α-Bi2O3 (P21/c), +1.5% biaxial strain in the (010) plane by GGA-PBEsol -> atomic volume 16.4 Å^3/atom [experiment: unstrained Bi2O3 (P21/c): volume = 16.47 Å³/atom (diffraction)]
zinc-blende GaAs by GGA-PBE -> atomic volume 24.0 Å^3/atom [experiment: volume = 22.59 Å³/atom (diffraction)]
NbReS2Se2 (P-6m2), +3% biaxial strain in the (0001) plane by PBE+D3(BJ) -> atomic volume 20.2 Å^3/atom
Mn2FeNi (P4/mmm) by MEAM (force field) -> atomic volume 11.9 Å^3/atom
ordered Mg2Ge0.5Si0.5O4 (P3m1), -0.8% strain applied along the [0001] axis by GGA-PBEsol -> atomic volume 10.7 Å^3/atom
zinc-blende AlP (F-43m), pressurized to 6 GPa by GFN1-xTB (tight binding) -> atomic volume 20.0 Å^3/atom
stannite Cu2MnSnSe4 (I-42m) by GGA-PBE -> atomic volume 24.6 Å^3/atom
CoPd2NiGe4 (Pm) by MACE-MPA-0 (machine-learned potential) -> atomic volume 15.0 Å^3/atom
LaGa2 (P6/mmm) by MACE-MPA-0 (machine-learned potential) -> atomic volume 24.2 Å^3/atom [experiment: volume = 23.79 Å³/atom (diffraction)]
Cd2ZnSe3 (I-4m2), +2% (001) biaxial strain by Stillinger-Weber (force field) -> atomic volume 26.5 Å^3/atom
PbSiGe2 (P-4m2), P222 atomic arrangement by PET-OMAD-S (machine-learned potential) -> atomic volume 25.9 Å^3/atom
RuNiAl2 (P4/mmm), +3% (001) biaxial strain by GGA-PBE -> atomic volume 13.5 Å^3/atom
Ge2SiC (P3m1), pressurized to 0.5 GPa by LDA -> atomic volume 15.4 Å^3/atom
NiAs-type BaO (P63/mmc), +1% biaxial strain in the (0001) plane by MACE-MPA-0 (machine-learned potential) -> atomic volume 22.0 Å^3/atom
ordered Ba0.5Sr0.5TiO3 (Amm2), +1.5% (001) biaxial strain by rigid-ion Morse (force field) (remark: doubtful) -> atomic volume 12.6 Å^3/atom
pyrite-type CdSe2 by LDA -> atomic volume 23.6 Å^3/atom
LaSnAlTiO6 (F-43m), +2% uniaxial strain along [111] by GGA-PBE -> atomic volume 11.8 Å^3/atom
Ir3AgCu4Al8 (Cm), +1% (100) biaxial strain by GGA-PBE -> atomic volume 15.4 Å^3/atom
TiCoPtCu (Pmmm) by MACE-MPA-0 (machine-learned potential) -> atomic volume 13.3 Å^3/atom
CoSb3 (Im-3), +0.5% strain applied along the [111] axis by r²SCAN -> atomic volume 23.2 Å^3/atom [experiment: unstrained CoSb3 (Im-3): volume = 23.05 Å³/atom (diffraction)]
Ge5Si (Imm2) by r²SCAN -> atomic volume 22.3 Å^3/atom
NbW2MoSe8 (Imm2), +1.5% (010) biaxial strain by PBE+D3(BJ) -> atomic volume 20.5 Å^3/atom
AgSe (F-43m) by PBE+D3(BJ) -> atomic volume 25.6 Å^3/atom
ordered NbAs0.5P0.5 (Pc), +0.75% strain applied along the [001] axis by GGA-PBEsol -> atomic volume 16.4 Å^3/atom
Ba2BiTaO6 (R-3), -1% strain applied along the [1-100] axis by GGA-PBE (remark: doubtful: the cells may differ in a second way, such as a distortion that only some of them made, so their differences needn't come from the stated change) -> atomic volume 16.1 Å^3/atom
Zr2VRu3Si3 (Amm2), -1% (001) biaxial strain by GGA-PBEsol -> atomic volume 14.7 Å^3/atom
IrPt2PdSi4 (Pm), -0.5% strain applied along the [010] axis by PET-OMAD-S (machine-learned potential) -> atomic volume 14.5 Å^3/atom
zinc-blende HgTe, +2.4% strain applied along the [001] axis by PBE+D3(BJ) -> atomic volume 35.2 Å^3/atom [experiment: unstrained HgTe (F-43m): volume = 33.85 Å³/atom (diffraction)]
AlBN2 (P3m1), -3% (0001) biaxial strain by PET-OMAD-S (machine-learned potential) -> atomic volume 7.8 Å^3/atom
CdHg2Te3 (C222) by MACE-MPA-0 (machine-learned potential) -> atomic volume 36.9 Å^3/atom
GeScSbSe4 (I-4m2) by PET-OMat-S (machine-learned potential) -> atomic volume 25.5 Å^3/atom
Sc2YN3 (Immm) by GGA-PBEsol -> atomic volume 12.2 Å^3/atom